KMnF3 in Pnma by r2SCAN+rVV10 (remark: not the ground state) => maximum local spin moment 4.440 Bohr magnetons [experimental value: ordered moment 4.8 μB (for Mn, 10 K, neutron powder diffraction)]